{"compound": "indium sulfide InS", "space_group": "R3m", "expt.": "InS (β, orthorhombic, Pnnm): band gap 2.07 eV (indirect)", "method": "PBE+D3(BJ)", "calculated band gap [eV]": 0.76}
{"compound": "niobium titanium vanadium oxide Nb₂TiVO₈", "space_group": "Cmm2", "method": "DFT-r2SCAN", "density of states within about 0.4 eV of the Fermi level [states/eV per atom]": 0.328, "spin polarisation near the Fermi level [%]": 69.65, "largest spin moment on one atom [μB]": 1.784}
{"compound": "In₂AlSbAs₂", "space_group": "Imm2", "method": "DFT-PBEsol", "shear modulus (Hill average) [GPa]": 27.66, "Young's modulus (Hill average) [GPa]": 71.13, "Poisson's ratio (Hill average)": 0.286, "Vickers hardness (empirical estimate) [GPa]": 4.176, "longitudinal speed of sound in a polycrystal [km/s]": 4.230, "transverse speed of sound in a polycrystal [km/s]": 2.317}
{"compound": "Ca4NSbBr2", "space_group": "I-4m2", "system": "at 3 GPa", "method": "DFT-PBEsol", "volume [Å³ per atom]": 24.3}
{"compound": "Pb3HfZr2O9", "space_group": "P3m1", "system": "+1.5% biaxial strain in the (0001) plane", "method": "LAK", "volume [Å³ per atom]": 15.3}
{"compound": "CdCl2-type NiCl₂", "space_group": "R3̄m", "expt.": "ordered moment 2.11 μB (for Ni)", "method": "PBE+U", "largest spin moment on one atom [μB]": 1.736}
{"compound": "scandium ruthenium nickel oxide ScRuNi₂O₆", "space_group": "R3", "method": "rSCAN", "remark": "not the ground state; doubtful", "volume [Å³ per atom]": 10.4}
{"compound": "TaNbCN", "space_group": "P4/mmm", "system": "under biaxial strain of +1.2% in the (100) plane", "method": "DFT-r2SCAN", "lattice constant c [Å]": 4.511, "density [g/cm³]": 11.21, "mean distance to the nearest neighbour [Å]": 2.219, "shortest distance from N to its first shell of neighbours [Å]": 2.219, "longest distance from N to its first shell of neighbours [Å]": 2.256, "strain normal to the (100) plane [%]": -0.850}